First-principles data

CuCl (space group Fm-3m) by PBE0 → computed lowest direct band-gap energy E_dir 3.786 eV; vs measured: CuCl (F-43m): band gap 3.4 eV